Zr5Cr [Cmmm] / PBEsol (remark: doubtful: it relaxed to a cell whose proportions differ from the given one's by over 8%; without LO-TO splitting) / ω_max(Γ): 211 cm⁻¹
Hg4SSeTe2 [P3m1] / PBEsol (remark: without LO-TO splitting) / ω_max(Γ): 242 cm⁻¹
β-SeO2, biaxially strained by +0.8% in the (001) plane / r2SCAN+D3(BJ) (remark: without LO-TO splitting) / ω_max(Γ): 934 cm⁻¹
Cr7Ge [Pm-3] / r2SCAN (remark: without LO-TO splitting) / ω_max(Γ): 327 cm⁻¹
NaSe [P63/mmc] / PBEsol (remark: without LO-TO splitting) / ω_max(Γ): 243 cm⁻¹
SnCdTe2 [P3m1] / rVV10 (remark: without LO-TO splitting) / ω_max(Γ): 159 cm⁻¹
SrSnHgO2Br2 [Cm], cell parameters taken from SrSnHgO2Cl2 / PBEsol (remark: without LO-TO splitting) / ω_max(Γ): 549 cm⁻¹
Ga2BAlN3As [Pm] / PBEsol (remark: without LO-TO splitting) / ω_max(Γ): 876 cm⁻¹
Zr2W [C2/m], cell parameters taken from Ti2W / SevenNet-l3i5 (machine-learned potential) (remark: without LO-TO splitting) / ω_max(Γ): 277 cm⁻¹
SrO [P42/mnm] / PBEsol (remark: without LO-TO splitting) / ω_max(Γ): 436 cm⁻¹ [measured: SrO (Fm-3m): highest zone-centre phonon 224.2 cm⁻¹ (TO mode)]
In2Al2P3Sb [R3m], biaxially strained by +1% in the (11-20) plane / PET-OMat-S (machine-learned potential) (remark: without LO-TO splitting) / ω_max(Γ): 411 cm⁻¹
Ga3Al3P4Sb2 [Pmm2] / PBEsol (remark: without LO-TO splitting) / ω_max(Γ): 434 cm⁻¹
Sr2NiAl [R3m] / PET-OMat-S (machine-learned potential) (remark: without LO-TO splitting) / ω_max(Γ): 272 cm⁻¹
PbCdSSe [P63mc] / PET-OMat-S (machine-learned potential) (remark: without LO-TO splitting) / ω_max(Γ): 259 cm⁻¹
NbRhCo4 [F-43m] / PBEsol (remark: without LO-TO splitting) / ω_max(Γ): 383 cm⁻¹
BaPdSiGe2 [I4mm], (100) plane strained biaxially by +3%, remaining dimensions unchanged / r2SCAN (remark: without LO-TO splitting) / ω_max(Γ): 236 cm⁻¹
SiTe2 [Ibam], biaxially strained by -0.75% in the (001) plane / vdW-DF3-opt1 (remark: without LO-TO splitting) / ω_max(Γ): 391 cm⁻¹
ClF5 [Cmc21] / rVV10 (remark: without LO-TO splitting) / ω_max(Γ): 678 cm⁻¹
LaCo2B2 [I4/mmm], -1% biaxial strain in the (001) plane / MACE-MPA-0 (machine-learned potential) (remark: without LO-TO splitting) / ω_max(Γ): 563 cm⁻¹
Ga2GeTe [I-42d], at p = 4 GPa / HSE06 (remark: without LO-TO splitting) / ω_max(Γ): 316 cm⁻¹
CdPtSn2O6 [Cmmm], at p = 1.5 GPa / PBEsol (remark: without LO-TO splitting) / ω_max(Γ): 713 cm⁻¹
Ti2S2SeTe [P3m1] / rVV10 (remark: without LO-TO splitting) / ω_max(Γ): 347 cm⁻¹
InGaSTe2 [Cc] / PBEsol (remark: without LO-TO splitting) / ω_max(Γ): 358 cm⁻¹
Fe2Ni2Tl [R-3m] / r2SCAN (remark: without LO-TO splitting) / ω_max(Γ): 229 cm⁻¹